Simulation summary

HSE gives KScSeS (R-3m) a calculated bandgap energy of 2.4 eV.
r²SCAN predicts that BaTeO₃ (Ama2, #40) has a m*_DOS,e of 2.84 m_0, a smallest principal value of the conduction-band effective mass tensor of 0.69 m_0, a heaviest principal electron mass of 13.73 m_0, a splitting between the lowest and next conduction bands at the conduction band minimum of 1.08 eV, a hole density-of-states effective mass of 7.15 m_0 and a minimum eigenvalue of the hole effective-mass tensor of 0.53 m_0.
r²SCAN+rVV10 gives LaPdP (P6₃/mmc, #194) a theoretical density of 7.32 g/cm3, a formation energy with respect to competing phases of -85 meV/atom, a cohesive energy (E_coh) of 5.52 eV/atom and a Fermi-level density of states of 0.16 per eV per atom.
r²SCAN+rVV10 gives K₂Be₃As₃ (P6̄2m, #189) a theoretical density of 2.75 g/cm3, a formation energy with respect to competing phases of 164 meV/atom, a cohesive energy (E_coh) of 3.15 eV/atom and a Fermi-level density of states of 0.47 per eV per atom.
r²SCAN+rVV10 gives LaYAs₄ (Cc, #9) a formation enthalpy of -1.2 eV/atom.
r²SCAN predicts that BaW₂TeO₉ (P2₁, #4) has a cell volume per atom of 14 A^3/atom. Measurements on it find a volume of 13.97 Å³/atom (293 K, diffraction).
r²SCAN predicts that LaB₃N₄ (P6̄m2, #187) has a cell volume per atom of 11 A^3/atom.
r²SCAN+rVV10 gives BiPtBr (P4/nmm, #129) a formation enthalpy of -0.4 eV/atom.